Computed values

DFT (PBEsol) predicts that Au3Pt2 (#166) (biaxially strained by +2% in the (0001) plane, cell otherwise fixed) has a frequency of the lowest Γ-point optical mode (negative values denote imaginary frequencies) of 32.41 cm^-1.
r2SCAN+D3(BJ)-ATM predicts that Cd2ZrO4 (Pbam) has a calculated direct band gap of 2.137 eV.
SCAN0 gives Zn2MgSe2Te (#44) an atomic volume of 25.4 A^3/atom.
HSE06 hybrid DFT predicts that Sc3C (#193) (fixed Sc3O cell) has a D(E) averaged from about 0.2 eV below to about 0.2 eV above EF of 0.905 states/eV per atom.
r2SCANh predicts that Ga3P2Sb (#115) (fixed Al3P2Sb cell) has a calculated direct band gap of 1.229 eV. In the lab, Ga3P2Sb (alloy, F-43m) shows a band gap of 1.65 eV (film).
HISS gives Sn4GeTe5 (#79) (+3.38% shear, axes [100] and [001]) a calculated direct band gap of 0.545 eV, an elastic strain energy of -4.746 meV atom⁻¹ and a shear component of the stress tensor of -0.119 GPa.
optB88-vdW predicts that ScSI (#166) has an atomic volume of 27.6 A^3/atom.
SCAN+rVV10 predicts that HfIrAgSn (I-4m2) has a calculated direct band gap of 0.994 eV.
r2SCAN+D3(BJ)-ATM predicts that SrAs2O6 (#12) (fixed SrV2O6 cell) has a frequency of the lowest Γ-point optical mode (negative values denote imaginary frequencies) of 78.96 cm^-1, a ⟨ε∞⟩ of 3.539 and a directionally averaged long-wavelength refractive index of 1.881.
r2SCAN+D3(BJ) gives NaSi (#156) an atomic volume of 25.5 A^3/atom. As measured, NaSi (C2/c) has a volume of 24.23 Å³/atom (293 K, diffraction).
HSE06 hybrid DFT gives RhRuBa2Ge2 (#115) (-0.5% uniaxial deformation along [100]) an atomic volume of 29.1 A^3/atom.
DFT (PBEsol) predicts that MgCa2NAs (#123) (fixed Ca2MgNSb cell) (remark: without LO-TO splitting) has a highest-frequency Γ mode without LO–TO splitting of 445 cm^-1.
HSE06 hybrid DFT gives Li3Ba (#47) (fixed BaMg3 cell) a calculated bandgap of 0.00 eV.
r2SCAN meta-GGA predicts that In2CuAgSe4 (#82) (+4.5% shear, axes [001] and [100]) has an avg. NN distance rNN of 2.499 Å, a minimum first-shell distance around Ag of 2.633 Å and a longest Ag–X distance (X = first-shell neighbor) of 2.656 Å.
SevenNet-l3i5 (machine-learned potential) predicts that AlMo2 (#194) has a bulk modulus B0 of 200 GPa.
MACE-MPA-0 (machine-learned potential) gives CdHgZn2S4 (R3m) (-4.5% uniaxial strain along [11-20], other dimensions held) an elastic strain energy of 13.68 meV atom⁻¹ and a longitudinal stress in uniaxial tension (+) or compression (−) of -4.293 GPa.
N12 gives ZnNbZr (#107) a bulk modulus B0 of 125 GPa.
MACE-MPA-0 (machine-learned potential) predicts that BiInO2 (#12) has a formation energy from the elements of -1.35 eV/atom.
r2SCAN meta-GGA gives Cu2ScMg (#225) an elastic constant C44 of 55.81 GPa, a Voigt-Reuss-Hill Poisson ratio ν_VRH of 0.295, a speed of sound (longitudinal, polycrystalline) of 5.318 km/s, a polycrystalline transverse sound velocity of 2.870 km/s and an elastic Debye temperature θD of 378.4 K.
DFT (PBEsol) predicts that MoTa2W3 (P-3m1) has an electrical resistivity at 300 K of 3.9 μΩ cm.
vdW-DF2 gives CuMoVTa (#216) a net magnetization of 0.12 μB per atom.
HSE06 hybrid DFT gives HgCdSeTe (#6) (+1.6% uniaxial deformation along [001]) a calculated bandgap of 0.49 eV.
HSE06 hybrid DFT predicts that GaInCu2Se4 (#82) has an energy relative to the composition-weighted average of CuGaSe2 and CuInSe2 in their I-42d forms of 2.786 meV atom⁻¹.
DFT (PBEsol) gives Ge3C (#160) a formation energy from the elements of 0.56 eV/atom.
SG4 gives rock-salt GeS (#225) a formation energy from the elements of -0.26 eV/atom. Experimentally, GeS (orthorhombic, Pnma) has a formation enthalpy of -69 kJ/mol, or -0.358 eV/atom.
optB88-vdW predicts that Sn5Ge2Si3 (#160) has a D(E) averaged from about 0.2 eV below to about 0.2 eV above EF of 0.189 states/eV per atom.
WC predicts that ZnPdLu2O6 (#148) has an atomic volume of 11.7 A^3/atom.
r2SCAN meta-GGA gives cubic perovskite MoBaO3 a unit-cell parameter a of 4.039 Å, a theoretical density of 7.090 g cm⁻³, an avg. NN distance rNN of 2.187 Å, a minimum first-shell distance around O of 2.019 Å and a longest O–X distance (X = first-shell neighbor) of 2.019 Å. In the lab, it shows a = 4.04 Å (perovskite type) and a density of 7.08 g/cm³ (cubic perovskite, theoretical density).
r2SCAN meta-GGA predicts that Cs2PbCl2At2 (I4/mmm) (-1% uniaxial strain along [110]) has a frequency of the lowest Γ-point optical mode (negative values denote imaginary frequencies) of 21.57 cm^-1, a ⟨ε∞⟩ of 3.682 and a directionally averaged long-wavelength refractive index of 1.919.
HSE06 hybrid DFT gives MgAgSe2O6 (C2/m) (-1.2% uniaxial strain along [100]) an atomic volume of 14.9 A^3/atom.
r2SCAN meta-GGA gives Ga5P2As3 (#119) an elastic Debye temperature θD of 384.3 K.
SOGGA predicts that GaSbAs2 (#166) (fixed GaAlAs2 cell) has a calculated bandgap of 0.00 eV.